Calculated properties

* Mo3WN2 in Pmm2: HSE06 (remark: without LO-TO splitting) highest phonon wavenumber at q = 0 (without LO–TO splitting) 618 cm^-1
* tetragonal Ga2MnSe4 in I-4: HSE06 average volume per atom 25.6 Å³/atom [measured: volume = 24.76 Å³/atom (diffraction)]
* D022 Ni3V: MEAM (force field) lowest optical phonon frequency at Γ (imaginary shown as negative) 128.6 cm^-1
* cubic CrMoV2 in Fm-3m, +1.5% uniaxial strain along [110]: HISS calculated band gap 0.00 eV
* monoclinic W2Cr in C2/m: PET-OMat-S (machine-learned potential) G_VRH 121.2 GPa, Hill-averaged Young's modulus 315.8 GPa, ν_VRH 0.302, polycrystalline longitudinal sound velocity 5.215 km s⁻¹, transverse elastic wave velocity in the polycrystal 2.775 km s⁻¹, Debye temperature Θ_D from the average sound velocity 376.4 K
* rhombohedral Al3NiPt2 in R3m: PBEsol+DMFT long-time d-shell moment in the paramagnet (maximum over sites) 0.152 μ_B, highest instantaneous on-site magnetic moment of the d electrons 1.032 μ_B, effective mass enhancement 1.290
* hexagonal VRbI3 in P63/mmc, on the lattice of CsVI3: PBEsol+DMFT long-time d-shell moment in the paramagnet (maximum over sites) 3.004 μ_B, highest instantaneous on-site magnetic moment of the d electrons 3.090 μ_B
* AgAlO2 in P63/mmc, +1% biaxial strain in the (0001) plane: r2SCAN unit-cell parameter a 2.908 Å, lattice constant c 12.22 Å, crystal density 6.191 g cm⁻³, avg. NN distance r_NN 1.973 Å, minimum first-shell coordination distance d_min of O 1.927 Å, d_max from O to its first coordination shell 2.109 Å [measured: unstrained AgAlO2 (2H, P63/mmc): a = 2.896, c = 12.219 Å (single crystal, X-ray diffraction)]
* orthorhombic W5NbTa2 in Pmm2: PBEsol resistivity ρ at 300 K 42.3 μΩ·cm
* KCuI2 in I-42d: PBEsol (remark: doubtful: it relaxed to a cell whose proportions differ from the given one's by over 8%) effective mass of electrons 0.24 m₀
* monoclinic RuTa3CN3 in Pm: PBEsol Debye temperature Θ_D from the average sound velocity 546.5 K
* orthorhombic GaTl3O4Cl4 in Fmm2: HSE06+D3(BJ) bulk elastic modulus 36 GPa